First-principles data

ordered TaW$_{0.5}$Mo$_{0.5}$Al$_6$ [Pmmm, no. 47] by PBEsol (remark: doubtful) => DOS within ~0.4 eV of E$_F$ 0.373 states/eV per atom
ordered SnS$_{0.5}$Se$_{1.5}$ [P3m1, no. 156] by GW (G0W0 from PBE) => computed band gap 0.99 eV
ordered TiS$_{0.5}$Se$_{1.5}$ [P$\bar{3}$m1, no. 164], P$\bar{3}$m1 configuration, 25% heteroatomic pairs by PBE+D3(BJ) => enthalpy of formation -1.20 eV/atom
FeO (ferrous oxide) [C2/m, no. 12] by PBE => volume 10.1 Å3/atom [lab value: FeO (R-3m): volume = 10.04 Å³/atom (12 K, diffraction)]
Ag4ClI3 [Cm], at 0.5 GPa by PBEsol => computed smallest direct gap 1.020 eV
zinc-blende GaAs [F-43m], +0.75% biaxial strain in the (110) plane by PBE => minimum optical phonon frequency ω$_{min}$ at the Γ point (imaginary modes negative) 246.5 cm-1
Rb$_3$PdMnO$_4$ [Cmcm, no. 63] by r2SCAN => maximum atom-resolved spin moment 3.610 Bohr magnetons
Ba$_4$Bi$_3$ [I$\bar{4}$3d, no. 220], -0.75% equibiaxial strain in (111) by CHGNet 0.3.0 (machine-learned potential) => E$_{strain}$ 0.381 meV atom⁻¹, ⟨σ$_∥$⟩ (tension positive) -0.169 GPa
GeSe$_2$ (germanium(IV) selenide) [P$\bar{3}$m1, no. 164] by PBEsol => DOS within ~0.2 eV of E$_F$ 0.303 states/eV per atom, Fermi-surface average of v$_F$ 3.403 10⁵ m/s
HfO$_2$ (hafnium dioxide), ultrathin sheet by PBEsol => ionization energy 7.96 eV
PbSiGe$_2$ [P3m1, no. 156] by PET-MAD-S 1.6 (machine-learned potential) => bulk modulus 56 GPa
TiWSi4 [F222] by PBE => computed band gap 0.00 eV
SnSi$_5$Ge$_6$ [P$\bar{4}$m2, no. 115] by revPBE => enthalpy of formation 0.06 eV/atom
ordered Mg$_{0.5}$Zn$_{0.5}$O [Pmc2$_1$, no. 26], ε_[100] = +2%, uniaxial by PBEsol => minimum optical phonon frequency ω$_{min}$ at the Γ point (imaginary modes negative) 99.48 cm-1, ⟨ε$_∞$⟩ 3.781, long-wavelength index of refraction (isotropic average) 1.944
HfZr$_2$Nb$_2$N$_5$ [I4mm, no. 107], pressurized to 5 GPa by PBEsol => volume 11.0 Å3/atom
WPt2 [Immm] by r2SCAN => DOS within ~0.2 eV of E$_F$ 0.534 states/eV per atom, Fermi-surface average of v$_F$ 5.835 10⁵ m/s
double perovskite Ba$_2$CaTeO$_6$, pressurized to 3 GPa by r²SCAN+SOC => electron band mass 0.49 m₀
Nb$_3$VO$_8$ [Cmmm, no. 65] by rSCAN => computed band gap 0.00 eV
AgCu$_3$In$_2$ [Amm2, no. 38], +2.4% equibiaxial strain in (001) by MACE-MPA-0 (machine-learned potential) => volume 16.8 Å3/atom
Pt3NiGeSi3 [Pm] by LDA => DOS within ~0.2 eV of E$_F$ 0.288 states/eV per atom
beta′-MgAg by PBEsol => Θ$_D$ (elastic) 289.5 K
ordered W$_{0.5}$Mo$_{0.5}$SSe [P$\bar{6}$m2, no. 187], +1.5% equibiaxial strain in (0001) by PBE+D3(BJ) => E$_{strain}$ 6.174 meV atom⁻¹, ⟨σ$_∥$⟩ (tension positive) 3.679 GPa
Ti$_2$InC [P6$_3$/mmc, no. 194], pressurized to 9 GPa by CHGNet 0.3.0 (machine-learned potential) => minimum optical phonon frequency ω$_{min}$ at the Γ point (imaginary modes negative) 51.94 cm-1
ordered Ba$_{0.5}$Sr$_{0.5}$ZrO$_3$ [P4/mmm, no. 123] by HSE06@PBE => computed smallest direct gap 5.427 eV